At the PET-OMAD-S (machine-learned potential) level, In₄BSb₅ (Imm2, orthorhombic) (remark: without LO-TO splitting) shows a highest Γ-point phonon frequency of 518 cm^-1.

At the rVV10 level, Hf₂NbSe₂Te₄ (P3m1, trigonal) (+1% uniaxial strain parallel to [112̄0]) shows a minimum optical phonon frequency ω_min at the Γ point (imaginary modes negative) of 18.40 cm^-1.

According to LAK, CrIr2Zn (Cmmm) has a computed band gap of 0.0 eV.

At the MS-B86bl level, wurtzite GaP (P63mc) shows a relative energy vs. the sphalerite-type polymorph of 8.00 meV atom⁻¹.

According to DFT-PBEsol, TaRu₃B (Pm3̄m, cubic) has a formation energy per atom of -0.3 eV per atom.

Experimentally, unstrained Ag2O3 (Fdd2) has a volume of 12.36 Å³/atom (diffraction). At the DFT-PBEsol level, Ag2O3 (Fdd2) (-2% biaxial strain in the (100) plane) shows an atomic volume of 12 Å³ per atom.

According to TM, CdZnTe2 (I-42d) has a computed band gap of 1.3 eV.

According to rev-vdW-DF2, Ti₂PdPtGe₂ (P4̄m2, tetragonal) has a ΔE_mix vs. F4̄3m TiPtGe and F4̄3m TiPdGe of 1.168 meV atom⁻¹.